compound & space group & system & method & remark & result & lab value \\
\hline
hexagonal WMoSe$_{2}$S$_{2}$ & P$\bar{6}$m2, #187 & 2 + 2 superlattice & GFN1-xTB (tight binding) & doubtful: it relaxed to a cell whose proportions differ from the given one's by over 8% & elastic stiffness constant C$_{33}$ 90.31 GPa; elastic stiffness constant C$_{44}$ 12.04 GPa; highest zone-center phonon frequency of the computed cell 398.0 cm^-1; Voigt-Reuss-Hill Poisson ratio ν$_{VRH}$ 0.251 & - \\
HfZrTi2Ge4 & Pmm2 & 1 + 1 superlattice & PBEsol & - & average DOS within approximately ±0.4 eV of the Fermi level 0.545 states/eV per atom & - \\
monoclinic Co$_{2}$Ni$_{2}$Si$_{3}$Ge & Pm, #6 & - & PBE & - & atomic volume 12.3 A^3/atom & - \\
monoclinic BAlSbAs & Pm, #6 & 1 + 1 superlattice & TPSS & doubtful: it includes the strain energy of another functional's geometry & ΔE$_{f}$ 0.20 eV atom⁻¹ & - \\
trigonal ordered Al$_{0.5}$Ga$_{0.5}$As & P3m1, #156 & 2 + 2 superlattice & PBEsol & - & ρ$_{calc}$ 4.489 g cm⁻³; average nearest-neighbor distance 2.453 Å; lattice constant a 4.000 Å; lattice parameter c 13.16 Å; mean interatomic distance between gallium and its 4 nearest neighbouring atoms 2.455 Å; mean interatomic distance between aluminum and its 4 nearest neighbouring atoms 2.456 Å & - \\
BiSbSeTe$_{2}$ & - & nanosheet, two layers, parallel, Te over Te & LDA & - & EA 4.67 eV & - \\
wurtzite AlSb & P6$_{3}$mc, #186 & - & PBE & - & reciprocal of the direction-averaged inverse hole effective mass 0.199 mₑ & AlSb (F-43m): hole mass = 0.4 m_e \\
L10 NiFe & - & - & LDA (VWN) & - & magnetic moment 1.59 Bohr magnetons per atom & Fe0.5Ni0.5 (alloy, Fm-3m): saturation moment per atom = 1.56 μB (single crystal, 300 K, disordered, volume magnetization) \\
monoclinic ScGaInN$_{3}$ & Pm, #6 & 1 + 1 superlattice & SevenNet-l3i5+D3(BJ) (machine-learned potential) & - & K$_{0}$ 148 GPa & - \\
MoSSe & - & nanosheet, two layers, turned 180°, S over a hollow & HSE06 & doubtful & EA 3.47 eV & - \\
CuPt-ordered In$_{0.5}$Ga$_{0.5}$Sb & - & - & r2SCAN & - & lattice constant a 4.489 Å; lattice parameter c 22.05 Å; ρ$_{calc}$ 5.542 g cm⁻³; average nearest-neighbor distance 2.706 Å; mean interatomic distance between gallium and its 4 nearest neighbouring atoms 2.704 Å & - \\
tetragonal ordered PbGe$_{0.5}$Si$_{0.5}$ & P$\bar{4}$m2, #115 & - & SCAN & - & average DOS within approximately ±0.4 eV of the Fermi level 0.127 states/eV per atom & - \\
SiSe2 & I-42d & - & PBEsol & - & atomic volume 25.5 A^3/atom & SiSe2 (Ibam): volume = 28.28 Å³/atom (diffraction) \\
tetragonal CoNiGe$_{4}$ & P4/mmm, #123 & - & PBE & - & atomic volume 15.5 A^3/atom & - \\
monoclinic CoPdNi$_{2}$Ge$_{2}$Si$_{2}$ & Pm, #6 & 1 + 1 superlattice & PBEsol & - & average DOS within approximately ±0.4 eV of the Fermi level 0.319 states/eV per atom & - \\
orthorhombic Cu$_{2}$RhNiAl$_{4}$ & Pmm2, #25 & - & PET-OMat-S (machine-learned potential) & - & ΔE$_{f}$ -0.54 eV atom⁻¹ & - \\
tetragonal Sr$_{4}$As$_{2}$O & I4/mmm, #139 & - & r2SCAN & - & electron effective mass m* 0.29 mₑ & - \\
rhombohedral perovskite BiAlO$_{3}$ & - & - & PBEsol & - & ΔE$_{f}$ -2.21 eV atom⁻¹ & - \\
orthorhombic HfTiSiGe & Pmmm, #47 & 1 + 1 superlattice & optB86b-vdW & - & average DOS within approximately ±0.4 eV of the Fermi level 0.565 states/eV per atom & - \\
WSTe & - & nanosheet, two layers, turned 180°, S over W & HSE06 & doubtful & EA 2.91 eV & - \\
Zn2PBr & - & sheet, two layers, parallel, Br over Zn & PBE+D3(BJ) & doubtful & VBM depth below vacuum 4.06 eV & - \\
tetragonal Fe$_{2}$PtNi & P4/mmm, #123 & - & PBEsol & - & ρ$_{calc}$ 12.49 g cm⁻³; average nearest-neighbor distance 2.571 Å; lattice constant a 3.635 Å; lattice parameter c 3.676 Å; mean interatomic distance between platinum and its 12 nearest neighbouring atoms 2.580 Å & - \\
ScSbTe3 & - & sheet & LDA (VWN) & - & theoretical bandgap energy 1.06 eV & - \\
monoclinic ZrSnGeSiO$_{8}$ & Pm, #6 & 1 + 1 superlattice & r2SCAN & - & reciprocal of the direction-averaged inverse hole effective mass 1.700 mₑ & - \\